First-principles data

[BEEF-vdW] Al1 N2 Sc1 (P4mm, tetragonal), neutral vacant Al site (site 1 of 3), pure-element reservoirs, 48-atom supercell (remark: doubtful: it includes the strain energy of another functional's geometry): defect formation energy = 6.2 eV
[vdW-DF-cx] (1 0 0) Ca1 Fe1 N1 P1 surface (P4/nmm, tetragonal), film thickness 5.4 Å: net moment = 0.3 μB/atom
[PBEsol+SOC] B2 O6 Pt1 Sr1 (R-3, rhombohedral): computed widest gap near the Fermi level = 2.217 eV, computed gap between filled and empty levels = 2.217 eV
[r2SCAN+D3(BJ)] Al1 Au2 Hf3 (Fd-3m, cubic), Cd-for-Au substitution, site fraction 1/8: substitution energy = 1.3 eV
[PBEsol] Ti2TaCu6 (P6/mmm): bulk modulus = 169 GPa
[LDA] HfSn2S6 (P-3m1), neutral Hf vacancy, 36-atom cell, from the pure elements (remark: doubtful: it includes the strain energy of another functional's geometry): defect formation energy = 9.1 eV
[SevenNet-l3i5 (machine-learned potential)] (1 1 0) Mn2 V1 Zn1 surface (P4/mmm, tetragonal), film thickness 8.2 Å: surface energy = 2.0 J/m2
[r2SCAN+rVV10] (10-11) Ge2 Sn2 Sr1 surface (P-3m1, trigonal), film thickness 10.6 Å (remark: doubtful: it includes the strain energy of another functional's geometry): surface energy = 0.6 J/m2
[LDA] (1 0 0) Hf2 Zn1 surface (I4/mmm, tetragonal), film thickness 11.2 Å: density of states within about 0.2 eV of the Fermi level = 1.118 states/eV per atom
[HSE06+D3(BJ)] Ni2 Sn1 Te2 (P6_3/mmc, hexagonal), 2D form, 1L (remark: doubtful: it includes the strain energy of another functional's geometry): energy of formation = -0.2 eV/atom
[PET-MAD-S 1.6 (machine-learned potential)] (1 1 1) C1 Sb2 Ti6 surface (Fm-3m, cubic), film thickness 14.3 Å: surface energy = 1.3 J/m2
[HISS] H2PbAlO2F3 (P-1): computed widest gap near the Fermi level = 6.478 eV, computed gap between filled and empty levels = 6.478 eV
[PBEsol] Ga8 Ru3 Y3 (C2/m, monoclinic), Sc-for-Y substitution (16-fold site), site fraction 1/6: density of states within about 0.4 eV of the Fermi level = 0.536 states/eV per atom
[r2SCAN] BiSeI (Pnma): energy of formation = -0.6 eV/atom; vs expt.: formation enthalpy -102.4 kJ/mol (powder, 298 K, EMF with an ionic-liquid electrolyte)
[HSE06] (1 1 0) Pt3 V2 surface (I4/mmm, tetragonal), film thickness 7.6 Å (remark: doubtful: it includes the strain energy of another functional's geometry): surface energy = 2.8 J/m2
[r2SCAN] (11-20) In1 Mg2 N1 surface (P6_3/mmc, hexagonal), film thickness 8.0 Å: work function = 3.8 eV
[r2SCAN] Ca2 Pt1 Rh3 (R-3m, rhombohedral), Mg-for-Ca substitution, site fraction 1/8: density of states within about 0.4 eV of the Fermi level = 0.749 states/eV per atom
[N12] (1 0 0) Ag2 Ga1 Zn8 surface (C2/m, monoclinic), film thickness 20.1 Å: work function = 3.9 eV
[r2SCAN+rVV10] Cd4S3Te (R3m), As substituting for S (site 2 of 3), 1 in 12 (remark: doubtful: the moment doesn't fit the electron count, so bands are partly filled on this k-mesh): net spin moment of the cell = 0.556 μB, largest spin moment on one atom = 0.070 μB
[HSE06] (0 0 1) Cl4 Hg1 K2 surface (C2/m, monoclinic), film thickness 6.9 Å: surface energy = 0.1 J/m2
[HSE06] (1 1 0) Fe4 Ni3 Pd2 Pt1 surface (P4mm, tetragonal), film thickness 7.4 Å (remark: doubtful: it includes the strain energy of another functional's geometry): surface energy = 1.7 J/m2
[r2SCAN+SOC] L12 PtCu3, Al-for-Cu substitution, site fraction 1/24: substitution energy = -1.9 eV
[PBEsol] Al1 Ca1 F6 In1 (P312, trigonal), neutral H interstitial, pure-element reservoirs, 27-atom supercell: defect formation energy = 1.7 eV
[r2SCAN+SOC] (0 0 1) Ag2 Al1 surface (C2/c, monoclinic), film thickness 4.6 Å: work function = 4.6 eV
[PET-MAD-S 1.6 (machine-learned potential)] CaF2 (Fm-3m): energy of formation = -4.3 eV/atom; vs expt.: formation enthalpy -4.2134 eV/atom (fluorite, 298.15 K)
[HISS] C8 Si5 Ti3 (Pm, monoclinic): computed widest gap near the Fermi level = 2.099 eV, computed gap between filled and empty levels = 2.099 eV
[TM] Co3 Mo1 Pt4 W1 (Cm, monoclinic): density of states within about 0.4 eV of the Fermi level = 0.751 states/eV per atom, spin polarisation near the Fermi level = -37.71 %, largest spin moment on one atom = 1.566 μB
[HSE06] (1 1 0) Cu1 Ni1 Ru2 surface (P4/mmm, tetragonal), film thickness 3.6 Å: computed band gap = 0.0 eV
[HSE06] TaWMo5 (I4mm), Hf substituting for Mo (site 1 of 5), 1 in 25: density of states within about 0.4 eV of the Fermi level = 0.373 states/eV per atom
[HSE06] N8 Sc3 Zr5 (R-3m, rhombohedral), O-for-N substitution (next to 3 Sc and 3 Zr), site fraction 1/16: density of states within about 0.4 eV of the Fermi level = 0.232 states/eV per atom
[HSE06] RuNi3Si8 (Fmmm), In substituting for Si, 1 in 16 (remark: doubtful: it includes the strain energy of another functional's geometry): substitution energy = 1.3 eV
[SCAN0] Cu1 O1 Se1 Y1 (P4/nmm, tetragonal): computed widest gap near the Fermi level = 3.467 eV, computed gap between filled and empty levels = 3.467 eV; vs expt.: optical gap 2.58 eV (polycrystal, bulk sample)